RbLaAu2Br6 (R3) | MACE-MPA-0 (machine-learned potential) | min. optical phonon freq. at Γ (imag. as negative): -59.03 cm⁻¹
CdPbSeTe (P3m1), pressure: 3 GPa | r2SCAN+rVV10 | cell volume per atom: 30.7 Å³/atom
ordered Mg₀.₂₅Zn₀.₇₅Te (P-43m), (110) in-plane biaxial strain of -3% | DD-RSH-CAM | theoretical lowest direct band-gap energy E_dir: 2.623 eV [observed: unstrained Mg0.25Zn0.75Te (alloy, F-43m): band gap 2.4 eV (UV-vis-NIR transmittance)]
Al₆N₃PAs₂ (P31m) | PET-OMAD-S (machine-learned potential) | compression modulus: 107 GPa
BaMoPO₆ (P312) | r²SCAN (remark: not the ground state) | maximum local spin moment: 0.613 Bohr magnetons
CdO (Fm-3m) | vdW-DF | theoretical band-gap energy: 0.00 eV [observed: band gap 0.8 eV]
ordered Ga₀.₈₇₅Al₀.₁₂₅As₀.₈₇₅P₀.₁₂₅ (R3m) | PET-MAD-S 1.6+D3(BJ) (machine-learned potential) (remark: without LO-TO splitting) | highest optical phonon frequency at Γ: 382 cm⁻¹
SrLuAuS3 (Cmcm) | r2SCAN+SOC | theoretical lowest direct band-gap energy E_dir: 2.042 eV
HfNi₂P₂ (P-3m1) | GGA-PBEsol | C44: 72.67 GPa | ν (Hill average): 0.328 | polycrystalline longitudinal sound velocity: 5.664 km/s | transverse wave speed cT in a polycrystalline solid: 2.868 km/s | Debye temperature (elastic): 398.6 K
Rb2CdSnBr6 (R3) | vdW-DF3-opt1 | theoretical band-gap energy: 1.53 eV
Ta₃Ru (Immm) | GGA-PBEsol | cell volume per atom: 16.5 Å³/atom
BaTl₂ (Imma) | HSE | density of electronic states g(E) within roughly 0.2 eV on either side of the Fermi level: 0.249 states/eV per atom
ZnAu (R-3m), superlattice with 2/2 periodicity | GGA-PBEsol | cell volume per atom: 15.7 Å³/atom [observed: ZnAu (Pm-3m): volume 15.48 Å³/atom (diffraction)]
Nb₅Cu (Cmmm) | HSE | density of electronic states g(E) within roughly 0.2 eV on either side of the Fermi level: 0.840 states/eV per atom
SrCu₂O₂ (I4₁/amd), uniaxial strain ε = +2% along [001] | r²SCAN | εs: 12.8
beta-molybdenum disilicide, [1-100]–[0001] shear strain: +1.8% | r²SCAN | E_strain: 2.104 meV atom⁻¹ | σ_shear: 2.816 GPa
Cs₂NiF₅ (P4/mmm), uniaxial strain ε = -1.2% along [001] | HSE | theoretical band-gap energy: 3.69 eV
B4 zinc(II) oxide, uniaxial strain ε = -1% along [1-100] | rigid-ion Morse (force field) | cell volume per atom: 11.6 Å³/atom [observed: unstrained ZnO (P63mc): volume 11.80 Å³/atom (diffraction)]
HfTi₂AlC₄ (Pmmm) | PET-OMAD-S (machine-learned potential) (remark: without LO-TO splitting) | highest optical phonon frequency at Γ: 675 cm⁻¹
4Hb-tantalum(IV) sulfide, (0001) in-plane biaxial strain of -1% | r2SCAN+D3(BJ) | min. optical phonon freq. at Γ (imag. as negative): 19.47 cm⁻¹
BaCa₂Mg₆Sb₆ (P-31m) | MS0 | effective mass of electrons: 0.31 m0
Ag₂O₃ (disilver trioxide) (Fdd2), (100) in-plane biaxial strain of -3% | MACE-MPA-0 (machine-learned potential) | E_strain: 8.023 meV atom⁻¹ | average in-plane stress (tensile positive): -3.345 GPa
SrScAgSe₃ (Cmcm) | GGA-PBEsol | cell volume per atom: 23.1 Å³/atom
Fe₂GeS₄ (iron germanium sulfide) (I-42m) | GGA-PBEsol (remark: without LO-TO splitting) | highest optical phonon frequency at Γ: 371 cm⁻¹
VTe4 (P4/mcc) | GGA-PBEsol (remark: without LO-TO splitting) | highest optical phonon frequency at Γ: 252 cm⁻¹
Pt₂NiAl₃ (R3m), (11-20) in-plane biaxial strain of +0.5% | SevenNet-l3i5 (machine-learned potential) | cell volume per atom: 17.0 Å³/atom
VCrPt₄ (Pmmm), uniaxial strain ε = +3% along [010] | GGA-PBEsol | net magnetic moment μ: 0.12 μB/atom
Fe₂Co (I4/mmm) | DFT-LDA | net magnetic moment μ: 2.30 μB/atom
Pd₅Ni (P4/mmm) | vdW-DF-cx | density of electronic states g(E) within roughly 0.2 eV on either side of the Fermi level: 1.771 states/eV per atom | spin polarization near EF: -35.65 % | maximum local spin moment: 0.870 Bohr magnetons
Sr₂MgN₆C₆O₆ (R-3) | MACE-MPA-0 (machine-learned potential) | G_VRH: 33.53 GPa | Young's modulus (Voigt–Reuss–Hill average): 87.05 GPa | C11: 191.0 GPa | C12: 47.51 GPa | C13: 32.73 GPa | C33: 87.72 GPa
La₇Tl (Fm-3m) | r²SCAN | cell volume per atom: 34.1 Å³/atom
MoPt2Ag (P4/mmm) | GGA-PBEsol | cell volume per atom: 15.3 Å³/atom